First-principles data

With PET-OMat-S+D3(BJ) (machine-learned potential), we obtain for CHfSiO6 (space group P1) (+1% biaxial strain in the (100) plane) an atomic volume of 12.1 Å3/atom.
With PET-OMat-S (machine-learned potential), we obtain for In2AlAsSb2 (space group P3m1) (under biaxial strain of +1% in the (0001) plane) an atomic volume of 32.5 Å3/atom.
Calculations on LaPt4In (space group F-43m) (under biaxial strain of -1% in the (001) plane) with PBEsol yield an atomic volume of 18.4 Å3/atom.
With MACE-MPA-0 (machine-learned potential), we obtain for TiNb3Ir8 (space group P-4m2) an atomic volume of 16.2 Å3/atom.
With rigid-ion Morse (force field), we obtain for alpha-quartz silicon(IV) oxide (space group P3221) (under biaxial strain of -0.8% in the (0001) plane) an atomic volume of 12.5 Å3/atom. Measurements on unstrained SiO2 (P3221) find a volume of 12.56 Å³/atom (diffraction).
With MACE-MPA-0 (machine-learned potential), we obtain for In2AlAs3 (space group P3m1) (uniaxial strain ∥ [11-20]: -1.2%) an atomic volume of 27.3 Å3/atom.
With r²SCAN, we obtain for wurtzite-derived zinc silicon nitride (under biaxial strain of +1% in the (001) plane) an atomic volume of 10.5 Å3/atom.
Calculations on tetragonal platinous sulfide (under biaxial strain of +1.5% in the (001) plane) with r²SCAN yield an atomic volume of 19.0 Å3/atom. Experimentally, unstrained PtS (P42/mmc) has a volume of 18.36 Å³/atom (diffraction).
With PET-OMat-S (machine-learned potential), we obtain for defect chalcopyrite CdAl2Te4 (space group I-4) (under biaxial strain of +3% in the (001) plane) an atomic volume of 34.7 Å3/atom.
Calculations on Ni (nickel) (spin-paired calculation) with AM05 yield an atomic volume of 10.2 Å3/atom. In the lab, Ni (Fm-3m) shows a volume of 10.94 Å³/atom (293 K, diffraction).
Calculations on ordered In0.25Ga0.5Al0.25As (space group P-4m2) with r²SCAN yield an atomic volume of 24.1 Å3/atom.
With PET-OMAD-S (machine-learned potential), we obtain for ordered InGa0.5Al0.5S3 (space group P-6m2) (pressurized to 4 GPa) an atomic volume of 19.8 Å3/atom.
With SevenNet-0 (machine-learned potential), we obtain for CuO (copper monoxide) (space group F-43m) an atomic volume of 11.6 Å3/atom. Experimentally, CuO (C2/c) has a volume of 10.13 Å³/atom (diffraction).
With vdW-DF, we obtain for AgCuAl2 (space group Cm) (-0.8% uniaxial strain along [001]) an atomic volume of 16.3 Å3/atom.
Calculations on Sc4In3N7 (space group R3m) with PBEsol yield an atomic volume of 11.9 Å3/atom.
Calculations on tetragonal hafnium(IV) oxide (uniaxial strain ∥ [100]: +1.6%) with MACE-MPA-0 (machine-learned potential) yield an atomic volume of 11.3 Å3/atom. Measurements on unstrained HfO2 (P21/c) find a volume of 11.53 Å³/atom (diffraction).